A sheet of WMoS4 (-1.5% biaxial strain in its plane) was studied in HSE06@PBE, where its theoretical direct band gap equals 2.391 eV.

In the lab, CuTaS3 (Pnma) shows an optical gap of 1.0 eV (roughly, at an unstated temperature, by diffuse reflectance, on a powder). CuTaS3 in Pnma was studied in r²SCAN0 (remark: doubtful: the step to a band edge, which was taken from another method's bands, may not hold here), where its theoretical direct band gap equals 2.006 eV.

In the lab, GeO2 (P3221) shows a band gap of 6.6 eV (hexagonal, quartz type). α-quartz GeO2 in P3221 was studied in AM05, where its theoretical direct band gap equals 3.251 eV.

Within GW (G0W0 from PBE), β-H2CdO2 (-2.4% (0001) biaxial strain, out-of-plane dimension fixed) is found to have a theoretical direct band gap of 3.905 eV.

A sheet of ZrSe2 (-2.4% uniaxial strain along a shortest lattice vector) was studied in PBE0@PBE, where its theoretical direct band gap equals 2.510 eV.

Within HSE06@PBE, W2Mo2S7Se in P3m1 (under biaxial strain of -1.5% in the (0001) plane) is found to have a theoretical direct band gap of 2.299 eV.

Within WC, InGaAl2O6 in R3 (under biaxial strain of +1.2% in the (0001) plane) is found to have a theoretical direct band gap of 2.853 eV.

Experimentally, ZnS (P63mc) has a band gap of 3.85 eV (4H). Within PW91, 4H-zinc(II) sulfide is found to have a theoretical direct band gap of 2.215 eV.

Within HSE06@PBE, AlBN2 in P3m1 (shear strain of +1.5% between the [1-100] and [11-20] directions) is found to have a theoretical direct band gap of 6.353 eV.

Within HSE06@PBE, Ge2HfZrO6 in P4mm is found to have a theoretical direct band gap of 3.209 eV.

Within rev-vdW-DF2, W2SSe3 in P-3m1 (at 0.5 GPa) is found to have a theoretical direct band gap of 1.007 eV.

Ga2AlSb3 in I-4m2 (-1% biaxial strain in the (001) plane) was studied in HSE06@PBE, where its theoretical direct band gap equals 1.162 eV.

In experiments on Zn2NCl (Pna21), the band gap is 3.21 eV. Zn2NCl in P3m1 was studied in vdW-DF-cx (remark: doubtful: the gap is so narrow that the bands may be crossed or inverted), where its theoretical direct band gap equals 0.132 eV.

InAlSb2 in P-4m2 (under uniaxial strain of +0.5% in the [100] direction) was studied in GW (G0W0 from LDA), where its theoretical direct band gap equals 0.939 eV.

Pb2STe in P4/mmm was studied in LAK, where its theoretical direct band gap equals 0.526 eV.

Cd2TeS in P-4m2 was studied in PW91, where its theoretical direct band gap equals 0.415 eV.

Within HSE06@PBE, HgGa2Te4 in I-4 is found to have a theoretical direct band gap of 1.267 eV.

Experimentally, InN (P63mc) has a band gap of 0.7 eV (wurtzite, 298 K, approximate). indium mononitride (InN) was studied in PBE0, where its theoretical direct band gap equals 1.182 eV.

Within PBE+D2, MgZn5S6 in Pmm2 is found to have a theoretical direct band gap of 2.344 eV.

Ge6SeTe5 in Cm (+2% (001) biaxial strain, out-of-plane dimension fixed) was studied in HSE06@PBE, where its theoretical direct band gap equals 1.084 eV.

Within r²SCAN+D3(BJ), YSc5In2N8 in R3m (uniaxially strained by +4.5% along [11-20], zero transverse strain) is found to have a theoretical direct band gap of 1.692 eV.

indium orthoarsenate (InAsO4) in P3121 was studied in GGA-PBE, where its theoretical direct band gap equals 2.510 eV.

In experiments on Ta2O5 (Amm2), the band gap is 4.0 eV (powder, diffuse reflectance). B-Ta2O5 in C2/c was studied in PBEsol+U, where its theoretical direct band gap equals 3.247 eV.

Within LDA, Sr2PbTi3O9 in P4/mmm is found to have a theoretical direct band gap of 2.095 eV.